Simulation summary

r2SCAN+D3(BJ) run on ZrPtSSe3 (space group No. 156), +1.5% isotropic strain within the (0001) plane finished: cell length a = 3.768 Å, unit-cell edge length c = 11.36 Å, crystallographic density Dx = 6.603 g/cc, avg. NN distance rNN = 2.568 Å, shortest Zr–neighbor distance in the first coordination shell = 2.571 Å, longest Zr bond length in the first coordination shell = 2.701 Å
GGA-PBEsol run on La2Ge2S3OCl2 (space group No. 6) finished: crystallographic density Dx = 3.573 g/cc, avg. NN distance rNN = 2.488 Å, cell length a = 6.978 Å, length of lattice vector b = 3.936 Å, unit-cell edge length c = 10.63 Å, lattice angle β of the conventional cell = 105.3 degrees
SevenNet-0 (machine-learned potential) run on Zr3Ta3SiAs2 (space group P-62m) finished: Hill shear modulus = 34.65 GPa, polycrystalline Young's modulus (Hill) = 96.55 GPa, elastic constant C11 = 204.8 GPa, elastic constant C12 = 134.2 GPa, elastic constant C13 = 132.0 GPa, elastic constant C33 = 164.0 GPa
RPA@r2SCAN run on PbSnS2 (space group No. 38) finished: enthalpy of formation = -0.63 eV per atom
GGA-PBEsol run on Ag2BaGeCl6 (space group No. 146) finished: elastic constant C33 = 33.89 GPa, elastic constant C44 = 6.11 GPa, isotropic Poisson ratio (VRH) = 0.423, longitudinal sound speed in the polycrystalline material = 2.987 km s⁻¹, aggregate shear-wave velocity VS = 1.091 km s⁻¹, elastic-constant Debye temperature TD = 123.9 K
PET-OMat-S (machine-learned potential) run on C3GeSi6 (space group No. 160) finished: volume per atom = 14.2 Å³/atom
GFN1-xTB (tight binding) run on GaAl3As3Bi (space group No. 25) (remark: without LO-TO splitting) finished: maximum zone-center phonon frequency (no LO-TO splitting) = 325 cm^-1
MACE-MPA-0+D3(BJ) (machine-learned potential) run on In4Se3S (space group R3m), +0.5% uniaxial strain along [11-20] finished: volume per atom = 29.5 Å³/atom
r²SCAN run on ordered Hf0.25Zr0.75O2 (space group No. 6) finished: hole eff. mass (directional harmonic avg.) = 1.176 m₀, highest Γ-point phonon frequency of the simulation cell = 694.9 cm^-1, ΔE_mix vs. Pnma HfO2 and Pnma ZrO2 = 0.268 meV/atom
PET-MAD-S 1.6 (machine-learned potential) run on Ag2Zn2AlGaTe6 (space group P1) finished: enthalpy of formation = -0.45 eV per atom
HSE run on K4PtP2S8 (space group No. 2) finished: theoretical Eg = 3.29 eV
HSE run on MnNi3Ga2 (space group No. 164), ε_biax = +1.5% in the (0001) plane, all other strains zero finished: total magnetic moment per atom = 1.00 Bohr magnetons per atom
r²SCAN run on ZrNi6Al (space group No. 123), at 16 GPa finished: electronic DOS in a window of about ±0.2 eV centered on the Fermi energy = 0.645 states/eV per atom
DFT-LDA run on Nb4CN3 (space group Amm2) finished: enthalpy of formation = -1.27 eV per atom
r²SCAN run on ordered Ti0.5Hf0.5Zn2 (space group No. 216), at the lattice parameters of TiNbZn4 finished: total magnetic moment per atom = 0.42 Bohr magnetons per atom
RPA@r2SCAN run on SrBiAsO6 (space group No. 149) finished: enthalpy of formation = -1.74 eV per atom
PET-OMAD-S (machine-learned potential) run on face-centered cubic Pt, ε_biax = +1% in the (110) plane, all other strains zero finished: strain energy = 4.969 meV/atom, mean in-plane stress σ∥ (positive = tensile) = 5.185 GPa
r²SCAN run on PbTi2SnO6 (space group Amm2) finished: lowest ω_opt(Γ) (< 0 if imaginary) = 60.36 cm^-1, relative permittivity εr (electronic contribution, averaged over directions) = 5.862, isotropically averaged refractive index n(λ → ∞) = 2.421
GGA-PBEsol run on MoAl (space group Pmma) finished: crystallographic density Dx = 6.816 g/cc, avg. NN distance rNN = 2.701 Å, cell length a = 4.518 Å, length of lattice vector b = 2.713 Å, unit-cell edge length c = 4.888 Å, mean bond length between the Al site and its 12 nearest neighbours = 2.771 Å
r²SCAN run on Sr2Zn2In2GaPb3 (space group C2) (remark: without LO-TO splitting) finished: maximum zone-center phonon frequency (no LO-TO splitting) = 188 cm^-1
PET-OMat-S (machine-learned potential) run on SrHfV2O8 (space group No. 12), uniaxial ε_[001] = +1.5%, ε⊥ = 0 finished: strain energy = 0.964 meV/atom, axial stress under uniaxial loading (tensile positive) = 1.273 GPa
WC run on TiRu2Si (space group Fm-3m) finished: electronic DOS in a window of about ±0.2 eV centered on the Fermi energy = 0.032 states/eV per atom
r2SCAN0 run on InGaN2 (space group R3m) finished: theoretical Eg = 2.17 eV [observed: In0.5Ga0.5N (alloy, wurtzite, P63mc): band gap = 1.75 eV (film, 295 K, optical absorption)]
DFT-LDA run on AlSiTe (space group No. 166), shear strain of +3% between the [1-100] and [0001] directions finished: theoretical minimum vertical band gap = 1.124 eV